First-principles data

| Formula | Space group | Theory | Remark | Highest optical phonon frequency at Γ [cm⁻¹] | experimental value |
|---|---|---|---|---|---|
| NaSbTe₂ | Fd-3m | r2SCAN+rVV10 | without LO-TO splitting | 164 | - |
| calcium ferrite-type MgAl2O4 | Pnma | HSE | without LO-TO splitting | 865 | MgAl2O4 (cubic spinel, Fd-3m): highest zone-centre phonon 768 cm⁻¹ (single crystal, confocal Raman) |